Calculated properties

compound; space group; system; lab value; method; remark; result
ZnAl2P2I2; -; nanosheet; -; PET-MAD-S 1.6 (machine-learned potential); -; mean 2D Young's modulus 29.80 N/m
SnSi4C3Ge2; P3m1; neutral vacancy on the germanium sublattice (4-fold site), periodic cell with 30 atoms; -; r²SCAN; -; DOS near E_F (about ±0.4 eV) 0.142 states/eV per atom
YTiAl2O6; R3; Pb substituting for Al (site 1 of 2), 25% Pb; -; r²SCAN; -; net spin magnetic moment per cell 1 Bohr magnetons
MgCdZn2O4 (11-20) surface; P3m1; 5.0 Å thick layer; -; HSE06@PBE; -; E_vac − E_CBM 4.1 eV
TeSe2; C2; -; -; PET-MAD-S 1.6 (machine-learned potential); doubtful: it relaxed to a cell whose proportions differ from the given one's by over 8%; "highest zone-center phonon frequency of the computed cell 214.3 cm-1; mixing energy relative to Te and Se in the P3121 structure -4.876 meV/atom"
Hf2Sn2Se3S5; Cm; -; -; PET-OMAD-S+D3(BJ) (machine-learned potential); -; bulk modulus K 44 GPa
TiSi2O6; C222; neutral vacancy on the oxygen sublattice (next to 2 Si), periodic cell with 36 atoms; -; GGA-PBEsol; -; "mean outward displacement of first-shell atoms from the defect site -0.305 Å; max. displacement of host atoms 0.347 Å"
TaNbC2; P-6; -; -; r²SCAN; doubtful: the cell's symmetry or starting geometry may have kept it from a lower structure; ΔH_f -0.2 eV/atom
Ga4Sb3P; P-43m; -; -; r²SCAN; -; "density ρ 5.288 g/cc; mean nearest-neighbour distance 2.512 Å; unit-cell edge length a 5.963 Å; average distance from Sb to its 4 nearest neighbors 2.633 Å"
CoNiCu; I4mm; -; -; MACE-MPA-0 (machine-learned potential); -; "isotropic shear modulus μ (Hill approximation) 78.41 GPa; E_VRH 204.1 GPa; stiffness matrix element C11 300.9 GPa; stiffness matrix element C12 76.20 GPa; stiffness matrix element C13 135.8 GPa; stiffness matrix element C33 246.2 GPa"
fcc iridium (110) surface; -; 4.1 Å thick layer; work function 5.42 eV (single crystal, (110) face, recommended value from a review of measurements); GGA-PBE; -; electron work function 4.8 eV
Al4PAs2Sb (11-20) surface; P3m1; 10.2 Å thick layer; -; vdW-DF-cx; -; calculated smallest direct gap 1.279 eV